Calculated properties

compound & symmetry & case & theory & remark & result & experiment \\
\hline
InAl3N3P & Cm & point defect N_{i}^{0}, pure-element reservoirs, 24-atom supercell & PET-MAD-S 1.6 (machine-learned potential) & - & formation energy E_f 1.36 eV & - \\
Li9Si4 & P63/mmc & - & PW91 & - & N(E) within ~0.4 eV of EF 0.202 states/eV per atom & - \\
MoSnSi & P3212 & (0001) surface, 7.0 Å film & HSE03 & - & work function 4.29 eV & - \\
galena (PbS) & Fm-3m & (001) surface plane, film 8.8 angstroms in thickness & PBE & - & γ_surf 0.24 J m⁻² & - \\
CuAg3I4 & P-43m & - & PBE & - & longitudinal sound velocity vl (polycrystalline) 2.683 km s⁻¹; transverse sound velocity vt of the polycrystalline aggregate 1.187 km s⁻¹; θD from the mean sound velocity 121.8 K & - \\
AgCuIn4 & - & (100) film, about 10 Å thick, with Sn for the outermost In & PW91 & - & calculated band gap 0.00 eV & - \\
L21 MnCo2Ge & - & (110) surface plane, film 6.0 angstroms in thickness & PBE & - & magnetic moment per atom 1.07 Bohr magnetons per atom & - \\
Cd4H5F3 & P-43m & - & r2SCAN & - & mh* (harmonic average over directions) 0.494 m_e; max. Γ phonon freq. (computed cell) 1043 cm^-1 & - \\
MnZnS2 & Cm & point defect Mg_{Zn}, 1 of 8 replaced & PBE & - & substitution energy E_sub -1.20 eV & - \\
La2Zr2O7 pyrochlore & - & - & PW91 & doubtful: it includes the strain energy of another functional's geometry & ΔEf -3.62 eV per atom & formation enthalpy = -4102 kJ/mol (powder, 298 K, high-temperature oxide melt drop solution calorimetry) \\
ZrTiSi2 & Pmn21 & (010) surface plane, film 6.7 angstroms in thickness & PBE & doubtful: it includes the strain energy of another functional's geometry & γ_surf 2.40 J m⁻² & - \\
Sb2SeSTe & P2/m & point defect Ge_{Sb} (next to 2 S, 1 Se and 3 Te), 1 of 16 replaced & LDA & doubtful: it includes the strain energy of another functional's geometry & substitution energy E_sub 0.12 eV & - \\